First-principles data

MgGeN₂ (R3̄m) was studied in PBE, where its electron band mass equals 0.40 m₀.

Within PBEsol, Al₃Ru₄Si (Im3̄m) is found to have a compression modulus of 238 GPa.

Within r2SCAN, C15 V₂Ta is found to have an electronic DOS in a window of about ±0.2 eV centered on the Fermi energy of 1.301 states/eV per atom, a GH of 33.63 GPa, a Young's modulus E in the Hill approximation of 95.71 GPa, an elastic tensor component C11 of 266.1 GPa, an elastic tensor component C12 of 176.5 GPa and an elastic tensor component C44 of 27.72 GPa. Experiment gives it a shear modulus of 47.8 GPa (10 K, resonant ultrasound spectroscopy). Experiment gives V2Ta (alloy, Im-3m) a Young's modulus of 143.8 GPa (295 K, resonant ultrasound spectroscopy).

InTiN₂ (P4/mmm) (1/1 SL) was studied in PBE, where its electronic DOS in a window of about ±0.4 eV centered on the Fermi energy equals 0.437 states/eV per atom.

Al₂RhCu (P4/mmm) was studied in MACE-MPA-0 (machine-learned potential) (remark: without LO-TO splitting), where its maximum zone-center phonon frequency (no LO-TO splitting) equals 316 cm-1.

CsCl-type RuHf was studied in PBE, where its cell volume per atom equals 17 Å³ per atom. Experimentally, it has a volume of 16.77 Å³/atom (diffraction).

Within PBEsol, NaCl-type RbI (at a pressure of 4 GPa) is found to have a cell volume per atom of 39 Å³ per atom. As measured, RbI (Fm-3m) at ambient pressure has a volume of 49.21 Å³/atom (diffraction).

Within PBE, BaO (P6₃/mmc) is found to have a heat of formation of -2.5 eV atom⁻¹. In experiments on BaO (Fm-3m), the formation enthalpy is -133.4 kcal/mol (heat of oxidation per mole of metal).

Hf2Au (I4/mmm) was studied in PBEsol, where its electronic DOS in a window of about ±0.2 eV centered on the Fermi energy equals 0.367 states/eV per atom, its Fermi velocity averaged over the Fermi surface equals 4.966 10⁵ m/s, its direction-averaged Drude plasma frequency equals 3.747 eV, its ħω_p,ab equals 3.863 eV, its bare c-axis plasma frequency ωp,c equals 3.503 eV and its mean ρ0 × λ over crystal directions equals 19.73 10⁻¹⁶ Ω m².

Within PET-MAD-S 1.6 (machine-learned potential), fluorite-type Ga₂Pt (Fm3̄m) ((110) biaxial strain, ε∥ = -3%, ε⊥ = 0) is found to have an elastic strain energy of 22.97 meV/atom and a mean biaxial stress (tension positive) of -7.760 GPa.

ScMg (Pm-3m) (on the lattice of ScAg) was studied in r2SCAN, where its intrinsic resistivity at 300 K equals 22 micro-ohm cm.

Within PBEsol, Al₃Ru₂ (I4/mmm) is found to have a cell volume per atom of 13 Å³ per atom.

Within PBEsol, zinc-blende AlP (F-43m) is found to have a cell volume per atom of 20 Å³ per atom.

Within r2SCAN, Mo₂Ti (I4/mmm) (remark: without LO-TO splitting) is found to have a maximum zone-center phonon frequency (no LO-TO splitting) of 274 cm-1.

MgSb₂ (I4/mcm) was studied in LDA, where its lowest ω_opt(Γ) (< 0 if imaginary) equals -41.10 cm-1.

2H-SiC (P6₃mc) (biaxial ε∥ = +0.8%, (0001) plane) was studied in GFN1-xTB (tight binding), where its theoretical direct band gap equals 4.254 eV. As measured, unstrained SiC (3C, F-43m) has a smallest direct gap of 6.0 eV (298 K).